With PBEsol, we obtain for Li3Lu2ScPt3Sn3 [Imm2] a formation energy of -0.9 eV/atom. With AM05, we obtain for LaInSe₂ [P2₁] a lowest optical phonon at the zone centre (negative if imaginary) of 27.85 cm⁻¹. Calculations on ScGe2TaO8 [I-4m2] with PBEsol yield a long-wavelength refractive index (mean over directions) of 2.181 and a birefringence (extraordinary less ordinary index) of 0.134. With r2SCAN+SOC, we obtain for Ta₃W₂Mo [Cmmm] a density of states within about 0.4 eV of the Fermi level of 0.659 states/eV per atom and an energy of mixing from W5Mo and Ta5Mo in the Cmmm structure of -117.6 meV/atom. With LDA, we obtain for C₃S₂ [Cmce] (at p = 0.5 GPa) (remark: doubtful: it relaxed to a cell whose proportions differ from the given one's by over 8%) a volume of 17 Å³/atom. Calculations on CuAgCdSiS₂Te₂ [C2] with PBEsol yield a formation energy of -0.3 eV/atom. Calculations on stannite-type Cu₂ZnSiSe₄ with PET-OMAD-S (machine-learned potential) yield a volume of 21 Å³/atom. With HSE06, we obtain for LaZn2 [P6/mmm] a density of states within about 0.4 eV of the Fermi level of 0.743 states/eV per atom and a highest zone-centre vibration of the computed cell of 167.4 cm⁻¹. Calculations on Ni₄Zn₃Al [I4/mmm] with r2SCAN yield a formation energy of -0.4 eV/atom. With optB86b-vdW, we obtain for Nb₅Cr [Cmmm] a volume of 17 Å³/atom. Calculations on HgZn₄Se₄Te [Imm2] with LDA yield a bulk modulus of 65 GPa. Calculations on LaNi4Cu [F-43m] with r2SCAN yield a density of 8.649 g/cm³, a mean distance to the nearest neighbour of 2.577 Å, a lattice constant a of 6.950 Å and a mean distance from the La site to its 16 nearest neighbours of 2.916 Å. Calculations on NaTaF₆ [Fm-3m] with PBEsol yield a bulk modulus of 24 GPa. Measurements on it find a bulk modulus of 14.47 GPa (high-pressure powder diffraction). Calculations on ZrGa₇ [Fm-3m] with HSEsol yield a lowest optical phonon at the zone centre (negative if imaginary) of -39.19 cm⁻¹. With PBEsol, we obtain for BaPdO₃ [R-3] a formation energy of -1.4 eV/atom. Calculations on B19 VPt [Pmma] (+3% [001] uniaxial strain) with r2SCAN yield a density of states within about 0.2 eV of the Fermi level of 1.011 states/eV per atom, a mean Fermi velocity of 3.194 10⁵ m/s, an energy relative to the unstrained cell of 12.02 meV/atom and a uniaxial stress, positive in tension of 8.879 GPa. With PBEsol, we obtain for MgCdInBi [Pmmm] (-2.4% [001] uniaxial strain) a volume of 25 Å³/atom. Calculations on Rb₂RuBr₆ [Fm-3m] with OFR2 yield a density of states within about 0.2 eV of the Fermi level of 0.622 states/eV per atom, a spin polarisation near the Fermi level of -99.99 % and a largest spin moment on one atom of 1.392 μB. Calculations on Zr₆GaSi [Pm-3] with HISS yield a volume of 21 Å³/atom. With r2SCAN, we obtain for AlInGa₂N₂As₂ [Pm] (+3% equibiaxial strain in (001)) a lowest optical phonon at the zone centre (negative if imaginary) of 83.70 cm⁻¹. With SevenNet-0+D3(BJ) (machine-learned potential), we obtain for XeCl₂ [I4/mmm] (remark: doubtful: it relaxed to a cell whose proportions differ from the given one's by over 8%) a volume of 42 Å³/atom. Calculations on Be₂Sn₂P₃Sb [C2] with PBEsol (remark: doubtful: the gap is so narrow that the bands may be inverted) yield a hole mass (harmonic mean over directions) of 0.162 m_e. With HSE06, we obtain for ZrCuIn₂ [P4/mmm] an elastic Debye temperature of 327.1 K. With HSE06, we obtain for Rh7Ga [Fm-3m] a calculated band gap of 0.0 eV.